* MoHfN2 [P-3m1]: PET-OMat-S (machine-learned potential) atomic volume 11.0 Å3/atom
* Cd6S5Te [P3m1]: GGA-PBEsol atomic volume 26.2 Å3/atom
* YCo3B2 [P6/mmm], +2% biaxial strain in the (0001) plane: PET-OMat-S (machine-learned potential) atomic volume 11.0 Å3/atom; vs experimental value: unstrained YCo3B2 (P6/mmm): volume = 11.01 Å³/atom (diffraction)
* MoWNb [P3m1], under biaxial strain of -2% in the (0001) plane: GGA-PBEsol atomic volume 15.8 Å3/atom